Calculated properties

crystal	symmetry	system	theory	remark	result	measured
Ni48Ag13Ge17	P3	-	r2SCAN	the magnetic order is undecided	maximum on-site magnetic moment 0.06 μB; magnetisation μ_0M 0.02 T; unsigned degree of spin polarisation at E_F 25 %; energy change from FM to the most stable non-FM ordering 0.0 meV per magnetic atom	-
AlIr2Ca2	C2/c	-	r2SCAN	-	volume 20.8 Å3/atom	-
PbZr3O2	P63/mmc	-	r2SCAN	-	mass density 8.91 g/cm3; energy relative to competing phases 345 meV atom⁻¹; cohesive energy of the solid 5.98 eV atom⁻¹; total DOS at the Fermi energy 0.59 per eV per atom	-
ScCsF4	Pmmn	-	HSE06	-	calculated electronic band gap 8.59 eV	-
Ni17CuSn4TeSe3	P4mm	-	r2SCAN	-	ΔH_f -0.17 eV atom⁻¹	-
CuCsS	Cmcm	-	rev-vdW-DF2	-	ΔH_f -0.82 eV atom⁻¹	-
Fe3Co14Ni6B6	R-3m	-	r2SCAN	-	ΔH_f -0.15 eV atom⁻¹	-
L12 Al3Ti	-	-	PBEsol	-	modulus of rigidity 75 GPa; elastic modulus 183 GPa	Al3Ti (tI8, I4/mmm): shear modulus = 93 GPa (polycrystal, average of single-crystal constants), Young's modulus = 215.7 GPa (polycrystal, average of single-crystal constants)
PbVO3Cl	Pnma	-	r2SCAN+rVV10	-	mass density 6.08 g/cm3; energy relative to competing phases -15 meV atom⁻¹; cohesive energy of the solid 5.12 eV atom⁻¹	-
W3B2C2	P-6m2	-	r2SCAN	-	mass density 14.60 g/cm3; energy relative to competing phases 158 meV atom⁻¹; cohesive energy of the solid 7.47 eV atom⁻¹; total DOS at the Fermi energy 0.28 per eV per atom	-
In2AgRbO4	P-6m2	-	r2SCAN	-	volume 15.1 Å3/atom	-
(2 0 1)-oriented SnGa2Ir2 surface	Pbcn	-	r2SCAN	-	surface energy per unit area 1.51 J/m^2	-
W4V5S	Cmcm	-	r2SCAN	-	modulus of rigidity 103 GPa; elastic modulus 270 GPa	-
(1 1 1)-oriented Ni2W3N surface	P4132	NM calculation	r2SCAN	-	surface energy per unit area 3.09 J/m^2	-
Zn10Nb4Sr3	P-6m2	-	r2SCAN+rVV10	-	ΔH_f -0.11 eV atom⁻¹	-
SnSbTe2I	P321	-	HSE06	-	calculated electronic band gap 1.03 eV	-
Sc2TeSe	R3m	-	r2SCAN	-	modulus of rigidity 47 GPa; elastic modulus 117 GPa	-
NiAs-type NiS	-	-	r2SCAN	-	volume 14.1 Å3/atom	volume = 13.71 Å³/atom (300 K, diffraction)
Mg2Ti3Pt23	P4mm	-	r2SCAN	-	magnetic moment 0.00 Bohr magnetons per atom	-
TiS2	P-3m1	-	r2SCAN	-	mass density 3.07 g/cm3; cohesive energy of the solid 5.03 eV atom⁻¹	density = 3.22 g/cm³ (hexagonal), cohesive energy = 4.94 eV per atom (heats of formation)
(0001)-oriented Sb8Te3 surface	R-3m	-	r2SCAN+D4	-	surface energy per unit area 0.15 J/m^2	-
Al15Co16B	Fm-3m	-	r2SCAN	-	modulus of rigidity 130 GPa; elastic modulus 316 GPa	-
SnSr4N4	P-1	Na(Sr)	r2SCAN, against HSE06's band edges	-	position of the defect's donor level below E_CBM 0.88 eV; ionisation energy of the defect's deepest level with respect to the closer band edge 0.77 eV; dopant acceptor level above the VBM 0.77 eV	-
NH4Cu3W2S8	R3m	-	HSE06+D3	-	calculated electronic band gap 2.44 eV	-
BiSbO3	P21/c	-	r2SCANh	-	calculated electronic band gap 3.57 eV	-
V2MnSe3	P63/mmc	element: V	r2SCAN+U+V (U and V by linear response)	-	largest atomic magnetic moment from r²SCAN+U+V 4.57 μB	-
IrAcSe3	Pnma	-	HSE06	-	calculated smallest direct gap 1.19 eV; calculated fundamental gap including spin–orbit effects 1.12 eV	-
Ta3MnO6	P6322	-	r2SCAN	-	modulus of rigidity 79 GPa; elastic modulus 200 GPa	-
trirutile-type MoNbLiO6	-	-	r2SCAN+rVV10	-	ΔH_f -2.52 eV atom⁻¹	-
Ba39RuO40	P4/m	-	r2SCAN	-	magnetic moment 0.00 Bohr magnetons per atom	-
calcite-type InBO3	R-3c	-	HSE06 with spin-orbit coupling where it matters, at 300 K	-	m*_DOS,e (HSE06) 0.46 m₀	-
Mn2Sr3O8	R-3m	-	r2SCAN	-	modulus of rigidity 40 GPa; elastic modulus 105 GPa	-